- Ni3 Pd1 in No. 59: PET-OMat-S (machine-learned potential) shear modulus (Hill average) 58.54 GPa, Young's modulus (Hill average) 158.9 GPa, Poisson's ratio (Hill average) 0.357, longitudinal speed of sound in a polycrystal 5.203 km/s, transverse speed of sound in a polycrystal 2.450 km/s, elastic Debye temperature 358.3 K
- Ca1 Eu1 in No. 187: MACE-MPA-0 (machine-learned potential) shear modulus (Hill average) 9.76 GPa, Young's modulus (Hill average) 24.13 GPa, elastic constant C11 32.31 GPa, elastic constant C12 13.53 GPa, elastic constant C13 2.89 GPa, elastic constant C33 34.62 GPa
- ordered YSc₁.₅In₀.₅AlN₄ in No. 6: PET-MAD-S 1.6 (machine-learned potential) shear modulus (Hill average) 116.4 GPa, Young's modulus (Hill average) 289.5 GPa, highest zone-centre vibration of the computed cell 696.3 cm⁻¹, energy of mixing from YSc2AlN4 and YIn2AlN4 in the R3m structure 4.080 meV/atom, Poisson's ratio (Hill average) 0.244, longitudinal speed of sound in a polycrystal 8.018 km/s
- Y2AlSc4N7 in C2/m: PET-OMAD-S (machine-learned potential) shear modulus (Hill average) 133.0 GPa, Young's modulus (Hill average) 323.5 GPa, highest zone-centre vibration of the computed cell 683.9 cm⁻¹, energy of mixing from Y3Sc4N7 and Al3Sc4N7 in the C2/m structure 58.69 meV/atom
- IrNi3Ge2Si2 in Pm: PET-OMat-S (machine-learned potential) shear modulus (Hill average) 64.19 GPa, Young's modulus (Hill average) 169.6 GPa, highest zone-centre vibration of the computed cell 397.7 cm⁻¹, Poisson's ratio (Hill average) 0.321, longitudinal speed of sound in a polycrystal 5.283 km/s, transverse speed of sound in a polycrystal 2.714 km/s
- ordered MgSn₀.₇₅Si₀.₂₅N₂ in No. 156: DFT (PBEsol) (remark: doubtful) shear modulus (Hill average) 61.21 GPa, Young's modulus (Hill average) 158.7 GPa, elastic constant C11 228.6 GPa, elastic constant C12 102.9 GPa, elastic constant C13 74.09 GPa, elastic constant C33 212.0 GPa
- TiNbCN in P-6m2: PET-OMat-S (machine-learned potential) shear modulus (Hill average) 69.40 GPa, Young's modulus (Hill average) 188.0 GPa, elastic constant C11 271.2 GPa, elastic constant C12 232.1 GPa, elastic constant C13 101.3 GPa, elastic constant C33 536.2 GPa; vs experiment: TiNbCN (alloy, Fm-3m): Young's modulus 460 GPa (sound velocity)
- Mo4 Ti3 in No. 12: PET-OMat-S (machine-learned potential) shear modulus (Hill average) 40.77 GPa, Young's modulus (Hill average) 113.7 GPa
- Zn2PBr in P3m1: SevenNet-l3i5+D3(BJ) (machine-learned potential) shear modulus (Hill average) 13.03 GPa, Young's modulus (Hill average) 35.20 GPa, elastic constant C11 84.41 GPa, elastic constant C12 42.64 GPa, elastic constant C13 15.58 GPa, elastic constant C33 54.57 GPa
- Si2Te3S in C2: SevenNet-l3i5 (machine-learned potential) shear modulus (Hill average) 9.88 GPa, Young's modulus (Hill average) 24.30 GPa, highest zone-centre vibration of the computed cell 448.4 cm⁻¹, energy of mixing from SiS2 and SiTe2 in the I-42d structure 26.07 meV/atom, Poisson's ratio (Hill average) 0.230, longitudinal speed of sound in a polycrystal 2.661 km/s
- Al1 As5 Ga6 P2 in No. 160: PET-OMAD-S (machine-learned potential) shear modulus (Hill average) 38.25 GPa, Young's modulus (Hill average) 96.60 GPa, elastic constant C11 127.2 GPa, elastic constant C12 42.09 GPa, elastic constant C13 33.98 GPa, elastic constant C33 135.9 GPa
- Ba4 O12 Sb1 Sc1 Ta2 in No. 123: MACE-MPA-0 (machine-learned potential) shear modulus (Hill average) 70.48 GPa, Young's modulus (Hill average) 176.7 GPa, elastic constant C11 226.4 GPa, elastic constant C12 83.62 GPa, elastic constant C13 64.45 GPa, elastic constant C33 200.3 GPa
- Ag1 Rb2 Sb1 in No. 63: PET-OMat-S (machine-learned potential) shear modulus (Hill average) 7.24 GPa, Young's modulus (Hill average) 18.47 GPa, Poisson's ratio (Hill average) 0.276
- YSc2AlN4 in P1: MACE-MPA-0 (machine-learned potential) shear modulus (Hill average) 112.3 GPa, Young's modulus (Hill average) 268.6 GPa, highest zone-centre vibration of the computed cell 648.0 cm⁻¹, energy of mixing from YSc3N4 and YAl3N4 in the C2/m structure 58.79 meV/atom, Poisson's ratio (Hill average) 0.196, longitudinal speed of sound in a polycrystal 8.096 km/s
- ZnCd3O4 in P-43m: SevenNet-l3i5 (machine-learned potential) shear modulus (Hill average) 22.48 GPa, Young's modulus (Hill average) 63.04 GPa, energy of mixing from ZnO and CdO in the F-43m structure 13.54 meV/atom, Poisson's ratio (Hill average) 0.402, longitudinal speed of sound in a polycrystal 4.732 km/s, transverse speed of sound in a polycrystal 1.917 km/s
- As1 Ca2 Mg4 N3 in No. 8: DFT (PBE) shear modulus (Hill average) 44.11 GPa, Young's modulus (Hill average) 111.0 GPa, highest zone-centre vibration of the computed cell 487.4 cm⁻¹, energy of mixing from CaMg2N2 and CaMg2As2 in the P-3m1 structure 140.6 meV/atom, Poisson's ratio (Hill average) 0.259, longitudinal speed of sound in a polycrystal 6.636 km/s
- C3 Ge1 Si4 in No. 215: DFT (PBEsol) shear modulus (Hill average) 106.4 GPa, Young's modulus (Hill average) 262.0 GPa, energy of mixing from SiGe and SiC in the F-43m structure 389.7 meV/atom, Poisson's ratio (Hill average) 0.231, Vickers hardness (empirical estimate) 16.07 GPa, longitudinal speed of sound in a polycrystal 9.143 km/s
- C5 Hf2 Nb4 in No. 5: PET-OMat-S (machine-learned potential) shear modulus (Hill average) 150.4 GPa, Young's modulus (Hill average) 368.0 GPa
- ordered Cd₀.₅Zn₀.₅Cl₂ in No. 10: PBE+D3(BJ) shear modulus (Hill average) 10.94 GPa, Young's modulus (Hill average) 28.25 GPa
- Ag2 Au3 Pt5 in No. 1: PET-OMat-S (machine-learned potential) shear modulus (Hill average) 36.08 GPa, Young's modulus (Hill average) 101.0 GPa, highest zone-centre vibration of the computed cell 178.0 cm⁻¹, energy of mixing from Au4Ag and Pt4Ag in the C2/m structure 29.59 meV/atom
- ordered Ga₀.₂₅Al₀.₇₅As₀.₂₅Sb₀.₇₅ in No. 160: PET-OMat-S (machine-learned potential) shear modulus (Hill average) 29.95 GPa, Young's modulus (Hill average) 75.20 GPa, elastic constant C11 95.34 GPa, elastic constant C12 31.19 GPa, elastic constant C13 25.69 GPa, elastic constant C33 105.5 GPa
- ScInAlN3 in P21/m: MACE-MPA-0+D3(BJ) (machine-learned potential) shear modulus (Hill average) 124.7 GPa, Young's modulus (Hill average) 315.4 GPa, highest zone-centre vibration of the computed cell 631.5 cm⁻¹, Poisson's ratio (Hill average) 0.265, longitudinal speed of sound in a polycrystal 8.124 km/s, transverse speed of sound in a polycrystal 4.596 km/s
- Cd3ZnSe2Te2 in Cmm2: r2SCAN meta-GGA shear modulus (Hill average) 16.82 GPa, Young's modulus (Hill average) 45.17 GPa, Poisson's ratio (Hill average) 0.343, longitudinal speed of sound in a polycrystal 3.543 km/s, transverse speed of sound in a polycrystal 1.733 km/s, elastic Debye temperature 186.0 K
- MnCoNi in P3m1: MACE-MPA-0 (machine-learned potential) shear modulus (Hill average) 81.92 GPa, Young's modulus (Hill average) 208.1 GPa, elastic constant C11 270.5 GPa, elastic constant C12 94.09 GPa, elastic constant C13 79.04 GPa, elastic constant C33 313.9 GPa
- SrCaTi2O6 in Fm-3m: DFT (PBE) shear modulus (Hill average) 106.0 GPa, Young's modulus (Hill average) 264.3 GPa
- ThSiO4 in I41/amd: DFT (PBEsol) shear modulus (Hill average) 59.79 GPa, Young's modulus (Hill average) 161.1 GPa, elastic constant C11 315.0 GPa, elastic constant C12 50.64 GPa, elastic constant C13 123.6 GPa, elastic constant C33 390.5 GPa
- AlIn7P3As2Sb3 in Pm: PET-OMAD-S (machine-learned potential) shear modulus (Hill average) 24.26 GPa, Young's modulus (Hill average) 63.13 GPa, highest zone-centre vibration of the computed cell 393.2 cm⁻¹, energy of mixing from In8P3As2Sb3 and Al8P3As2Sb3 in the Pm structure 0.032 meV/atom, Poisson's ratio (Hill average) 0.301, Vickers hardness (empirical estimate) 3.663 GPa
- CdHg2Zn5S8 in Pm: Stillinger-Weber (force field) shear modulus (Hill average) 30.84 GPa, Young's modulus (Hill average) 82.53 GPa, highest zone-centre vibration of the computed cell 462.3 cm⁻¹, energy of mixing from Hg3Zn5S8 and Cd3Zn5S8 in the Pm structure 0.138 meV/atom, Poisson's ratio (Hill average) 0.338, longitudinal speed of sound in a polycrystal 4.899 km/s
- Lu4SeS3 in Pm-3m: PET-OMAD-S (machine-learned potential) shear modulus (Hill average) 17.25 GPa, Young's modulus (Hill average) 47.04 GPa, highest zone-centre vibration of the computed cell 286.3 cm⁻¹, energy of mixing from LuS and LuSe in the Fm-3m structure 20.37 meV/atom
- Li3 Se1 Te2 Tl1 in No. 123: PET-MAD-S 1.6 (machine-learned potential) shear modulus (Hill average) 14.91 GPa, Young's modulus (Hill average) 38.34 GPa, highest zone-centre vibration of the computed cell 293.9 cm⁻¹, Poisson's ratio (Hill average) 0.286, longitudinal speed of sound in a polycrystal 3.283 km/s, transverse speed of sound in a polycrystal 1.798 km/s
- Cd3 In1 in No. 166: MACE-MPA-0 (machine-learned potential) (remark: doubtful: it relaxed to a cell whose proportions differ from the given one's by over 8%) shear modulus (Hill average) 2.72 GPa, Young's modulus (Hill average) 7.95 GPa, elastic constant C11 41.55 GPa, elastic constant C12 35.20 GPa, elastic constant C13 34.83 GPa, elastic constant C33 35.38 GPa
- ordered Hf₀.₅Zr₀.₅PCl in No. 6: PBE+D3(BJ) shear modulus (Hill average) 21.62 GPa, Young's modulus (Hill average) 53.15 GPa, Poisson's ratio (Hill average) 0.229